monoclinic Ag₂CO₃ by PBEsol => average volume per atom 12 Å3/atom [measured: volume 12.57 Å³/atom (diffraction)]
BiGa₂As in P4̄m2 by r2SCAN => average volume per atom 27 Å3/atom
CsKWO2F4 in Cm, -1.5% biaxial strain in the (001) plane by PET-OMat-S (machine-learned potential) (remark: doubtful: it relaxed to a cell whose proportions differ from the given one's by over 8%) => average volume per atom 20 Å3/atom
Cu₂YLa in Amm2 by PBEsol => average volume per atom 22 Å3/atom
MgZn3CdTe5 in P1 by PET-OMat-S (machine-learned potential) => average volume per atom 32 Å3/atom
MgCd3Hg2S6 in P3m1, +1.6% uniaxial strain along [11-20] by PBEsol => average volume per atom 25 Å3/atom
ZnPt₃CaSr in R3m, at a pressure of 10 GPa by WC => average volume per atom 18 Å3/atom
Ga₂In₂STe₃ in P3m1, (0001) biaxial strain, ε = +1.5% by LDA => average volume per atom 30 Å3/atom
Pt₄NiAl₃ in I4/mmm by HSEsol => average volume per atom 14 Å3/atom
CdSrBaBr₆ in Imm2 by r2SCAN+SOC => average volume per atom 34 Å3/atom
Sn₂Ge₃S₂Se₃ in R3m, -0.75% uniaxial deformation along [0001] by r2SCAN+rVV10 => average volume per atom 24 Å3/atom
MgTe in F4̄3m, (111) biaxial strain, ε = -3% by LDA => average volume per atom 32 Å3/atom [measured: unstrained MgTe (P63mc): volume 33.00 Å³/atom (diffraction)]